compound & space group & theory & V/N [Å3/atom] & experiment \\
\hline
P2NH3I4 & P1 & PBE+D3 & 25 & - \\
BiMnS2Cl & Pnma & r2SCAN meta-GGA & 24 & volume 22.68 Å³/atom (diffraction) \\
orthorhombic B$_{4}$SiTa$_{3}$ & Pmmm, No. 47 & DFT (PBE) & 11 & - \\
K$_{3}$(CO$_{3}$)F & R$\bar{3}$c & r2SCAN meta-GGA & 16 & volume 16.27 Å³/atom (diffraction) \\
orthorhombic BaO$_{6}$Te$_{2}$ & Cmcm, No. 63 & DFT (PBE) & 15 & - \\
orthorhombic WCoSi (tungsten cobalt silicide) & Ama2, No. 40 & r2SCAN meta-GGA & 12 & - \\
monoclinic ordered Bi$_{2}$Te$_{0.5}$Se$_{2.5}$ & Pm, No. 6 & optB86b-vdW & 30 & - \\
CrB-type CoZr & - & r2SCAN meta-GGA & 16 & CoZr (Pm-3m): volume 16.09 Å³/atom (diffraction) \\